Simulation summary

According to HSE06, tetragonal Ca2Ir2GaSi (P4mm, #99) has a DOS near EF (about ±0.4 eV) of 0.330 states/eV per atom.
At the r2SCAN level, substitutional thallium on the aluminum site (site 2 of 2) in monoclinic In4GaAl3P8 (Cm, #8) (1 of 6 replaced) shows a length of lattice vector a of 13.99 Å, a lattice parameter b of 8.094 Å, a cell length c of 7.007 Å, a ⟨dNN⟩ (dopant site, 4-fold coordination) of 2.579 Å and a relative change in mean atomic volume of 1.846 %.
According to PBEsol, rhombohedral FrCrSe2 (R-3m, #166) has a bulk modulus B of 48 GPa.
According to r2SCAN, L21 CrCo2Ge has a magnetic moment per atom of 1.00 μ_B/atom.
According to HSE06, substitutional copper on the germanium site in cubic indium germanate (Fd-3m, #227) (1 of 8 replaced) (remark: doubtful) has a calculated largest eigenvalue gap in the neighborhood of the Fermi level of 1.339 eV. Experiment gives undoped In2Ge2O7 (C2/m) a band gap of 4.43 eV.
At the PBEsol level, the (001) surface of Rh2Pt (I4/mmm) (11.5 Å film) shows a surface energy per unit area of 3.02 J m⁻².
At the r2SCAN+rVV10 level, hexagonal dinickel silicide (P-62m, #189) shows a mean atomic volume of 10.6 A^3/atom. Experiment gives Ni2Si (P63/mmc) a volume of 10.22 Å³/atom (diffraction).
At the PBEsol level, the (11-20) facet of trigonal Au5CuSn6 (P-31m, #162) (film 11.2 angstroms in thickness) shows a calculated Eg of 0.00 eV.
At the r2SCAN level, the (101) facet of tetragonal FeRh3Al2 (P4/mmm, #123) (film 11.2 angstroms in thickness) shows a magnetic moment per atom of 0.75 μ_B/atom.
At the PBEsol level, the (110) facet of tetragonal SrCa2Al (P4/mmm, #123) (film 10.7 angstroms in thickness) shows a DOS near EF (about ±0.2 eV) of 0.954 states/eV per atom.
According to vdW-DF-C09, Mn substituting for Cu (4-fold site) in α-Cu3V2O8 (P-1) (1 in 6) (remark: doubtful) has a calculated largest eigenvalue gap in the neighborhood of the Fermi level of 0.699 eV. Experiment gives undoped Cu3V2O8 (P-1) a band gap of 2.18 eV (powder, diffuse reflectance).
According to PBEsol, a neutral bismuth-on-palladium antisite (site 1 of 3) in tetragonal Pd8In2Bi (P4/mmm, #123) (33-atom supercell, referenced to the pure elements) has a formation energy of 0.75 eV.
At the WC level, substitutional indium on the boron site in tetragonal dinickel boride (I4/mcm, #140) (1 of 8 replaced) shows a DOS near EF (about ±0.4 eV) of 0.735 states/eV per atom.
At the PBEsol level, the (110) facet of orthorhombic KTlSe3 (Cmc21, #36) (film 6.0 angstroms in thickness) shows a surface energy per unit area of 0.22 J m⁻².
According to HSE06, monoclinic Mg5NiRh5P (C2/m, #12) (two dopants in close proximity) (remark: doubtful: it includes the strain energy of another functional's geometry) has a pair interaction energy E_int (negative values indicate attraction) of 0.084 eV.
According to HLE16, tetragonal yttrium niobate has an onset energy of strong light absorption (abs. coeff. 10/μm) of 4.101 eV, a reflectance at 589 nm of 15.02 %, a refractive index n (λ = 589 nm) of 2.266, an optical extinction coefficient at a wavelength of 589 nm of 0.000, a refractive index n (λ = 193 nm) of 2.394 and an optical extinction coefficient at a wavelength of 193 nm of 0.776.